Calculated properties

Formula & Symmetry & Theory & Remark & Formation energy [eV per atom] & lab value \\
\hline
SnTiO$_3$ & P2$_1$/m & r2SCAN+rVV10 & doubtful: it includes the strain energy of another functional's geometry & -2.5 & - \\
yttrium(III) bromide & C2/m & MACE-MPA-0+D3(BJ) (machine-learned potential) & - & -2.2 & YBr3 (R-3): formation enthalpy -845.6 kJ/mol (298 K, solution calorimetry in 4 N HX) \\
RhCu$_2$Al & P4/mmm & r²SCAN & - & -0.5 & - \\
Co$_4$HfTiSi$_4$ & Cmmm & HSE & - & -0.5 & - \\
VMo$_3$N$_4$ & P$\bar{3}$m1 & GGA-PBEsol & - & -0.8 & - \\
Rb$_2$CaPbO$_4$ & P2/m & r²SCAN & - & -1.8 & - \\
TiTaW$_2$Si$_2$ & Fmm2 & r2SCAN+SOC & - & -0.4 & - \\
WRuNi2 & I-4m2 & HSE & doubtful: it includes the strain energy of another functional's geometry & 0.0 & - \\
Ca$_2$ZnAuN & P4/mmm & BLYP & - & -0.8 & - \\
FrGaTe$_2$ & P6$_3$/mmc & MS1 & doubtful: it includes the strain energy of another functional's geometry & -0.4 & - \\
In$_5$N$_3$P$_2$ & R3m & TM & doubtful: it includes the strain energy of another functional's geometry & 0.1 & - \\
ScIrCo$_4$ & F$\bar{4}$3m & LDA & doubtful: it includes the strain energy of another functional's geometry & -0.2 & - \\
AuNbF$_6$ & Fm$\bar{3}$m & LAK & - & -2.7 & - \\
KCoSe$_2$ & R3m & HSE & - & -0.7 & - \\
Y$_4$Se$_3$STe$_2$ & C2 & r²SCAN & - & -2.1 & - \\
FrK3I4 & Cmmm & GGA-PBEsol & - & -1.6 & - \\
GaIn$_4$N$_5$ & Imm2 & HSE & - & 0.0 & - \\
Al$_5$NAs$_3$Sb & Cm & HSE & - & -0.5 & - \\
LiSrP & P4/nmm & PET-OMat-S (machine-learned potential) & - & -1.0 & - \\
TaTiFe$_4$ & F$\bar{4}$3m & AM05 & - & -0.3 & - \\
YRu$_2$In$_2$C & P4/mmm & SevenNet-0 (machine-learned potential) & - & -0.2 & - \\
LaPtP & P$\bar{6}$m2 & r²SCAN & - & -1.6 & - \\
Sn3S & R-3c & r2SCAN+rVV10 & doubtful: it includes the strain energy of another functional's geometry & 0.0 & - \\
SrSnS2 & R-3m & HSE & - & -1.3 & - \\
MgCdPb$_2$Sb$_4$ & I$\bar{4}$ & r²SCAN & - & -0.1 & - \\
CsAuHgTe2 & Cmme & vdW-DF3-opt2 & - & -0.4 & - \\
Sr2BaAl & P4mm & r²SCAN & - & -0.1 & - \\
Hg$_4$TeS$_3$ & P$\bar{4}$3m & SOGGA11 & - & -0.2 & - \\
Ba$_2$InO$_3$Cl & P4/nmm & r2SCAN+D3(BJ) & - & -2.6 & - \\
Ir$_5$RhSi$_4$ & C2/m & MACE-MPA-0 (machine-learned potential) & - & -0.6 & - \\
Li$_5$CdCu$_4$ & Cmmm & GGA-PBEsol & - & 0.0 & - \\
In4NSb2As & Pm & r2SCAN+D3(BJ)-ATM+SOC & - & -0.1 & - \\